{"compound": "caesium auride (CsAu)", "space_group": "Fm-3m", "method": "hybrid DFT (HSE06)", "theoretical band gap [eV]": 2.66, "expt.": "CsAu (Pm-3m): optical gap 2.6 eV (optical absorption)"}
{"compound": "Pb3ZnSe2Te2", "space_group": "R3m", "method": "DFT (r2SCAN)", "volume [Å³ per atom]": 30.5}
{"compound": "Bi4O4TeS", "space_group": "Cmmm", "method": "OFR2", "volume [Å³ per atom]": 18.8}
{"compound": "Lu6AlGaN2", "space_group": "Fm-3m", "method": "DFT (r2SCAN)", "density of states within about 0.2 eV of the Fermi level [states/eV per atom]": 0.366}
{"compound": "sodium metaborate (NaBO2)", "space_group": "C2/c", "method": "MACE-MPA-0+D3(BJ) (machine-learned potential)", "energy of formation [eV per atom]": -2.36, "expt.": "NaBO2 (R-3c): formation enthalpy -977 kJ/mol (298 K)"}
{"compound": "dimolybdenum nitride (Mo2N)", "space_group": "Pmmn", "method": "LAK", "remark": "doubtful: it includes the strain energy of another functional's geometry", "energy of formation [eV per atom]": -0.30, "expt.": "Mo2N (phase not stated): formation enthalpy -19.5 kcal/mol (298.15 K, combustion calorimetry)"}
{"compound": "AgIrS2", "space_group": "R-3m", "system": "on the lattice of NaIrS2", "method": "vdW-DF3-opt1", "theoretical band gap [eV]": 0.22}
{"compound": "Ti2Se", "space_group": "P63/mmc", "method": "DFT (r2SCAN)", "lowest optical phonon at the zone centre (negative if imaginary) [cm⁻¹]": 99.17}
{"compound": "beta-disilver selenide", "method": "DFT (r2SCAN)", "volume [Å³ per atom]": 20.1, "expt.": "volume 19.80 Å³/atom (diffraction)"}
{"compound": "Hf3Zr2SSe9", "space_group": "P3m1", "method": "rVV10", "energy of formation [eV per atom]": -1.33}
{"compound": "TiPtTe4 (titanium platinum telluride)", "space_group": "P-3m1", "method": "HSE06+D3(BJ)", "lowest optical phonon at the zone centre (negative if imaginary) [cm⁻¹]": 43.81}
{"compound": "Mg3ZnSe2Te2", "space_group": "R3m", "method": "DFT-PBEsol", "remark": "without LO-TO splitting", "top optical phonon [cm⁻¹]": 313}